Calculated properties

[GGA-PBE] HfVN₂ (space group No. 187) (remark: doubtful: it includes the strain energy of another functional's geometry): formation energy = -1.15 eV per atom
[rev-vdW-DF2] NbSeTe (space group No. 187), +2.25% shear strain between [11-20] and [0001]: density of states within about 0.2 eV of the Fermi level = 1.094 states/eV per atom, energy relative to the unstrained cell = 0.285 meV/atom, shear stress = 0.174 GPa
[r²SCAN] Pb₄GeSn₃ (space group No. 3), +2% uniaxial strain along [001]: volume = 37.1 Å³ per atom
[SevenNet-l3i5 (machine-learned potential)] HfTiO₄ (space group No. 166): volume = 10.1 Å³ per atom
[revPBE+U] Mg2CrO4 (space group I4/mmm): calculated band gap = 0.00 eV
[GGA-PBEsol] CoNi₃ (space group No. 65), -2% biaxial strain in the (001) plane: longest distance from Co to its first shell of neighbours = 2.477 Å, strain normal to the (001) plane = 1.552 %
[GGA-PBEsol] ZnTe (space group No. 216): volume = 27.9 Å³ per atom [experiment: volume = 28.22 Å³/atom (diffraction)]
[GGA-PBEsol] ScIn3B2N6 (space group Cm): volume = 11.6 Å³ per atom
[PBE+D3(BJ)] beta-GaS (space group No. 194), -0.75% biaxial strain in the (0001) plane: strain normal to the (0001) plane = 0.323 %
[GGA-PBE] LiInTe₂ (space group No. 115): hole mass (harmonic mean over directions) = 0.316 m_e, shear modulus (Hill average) = 11.13 GPa, Young's modulus (Hill average) = 29.10 GPa, elastic constant C11 = 50.15 GPa, elastic constant C12 = 10.82 GPa
[r²SCAN] SMoO6 (space group P4/mmm): calculated band gap = 0.00 eV
[r²SCAN] Fe₅Pd₂PtNi₂ (space group No. 99): volume = 12.8 Å³ per atom
[r²SCAN] V₃CB₂ (space group No. 38): formation energy = -0.36 eV per atom
[GGA-PBEsol] MnCo₂NiAl₄ (space group No. 65), Cmmm order with 43% unlike pairs: volume = 11.6 Å³ per atom
[SevenNet-l3i5 (machine-learned potential)] AgInAsI (space group No. 160): formation energy = -0.26 eV per atom
[GGA-PBEsol] Mg₂CdZnS₄ (space group No. 6): formation energy = -1.05 eV per atom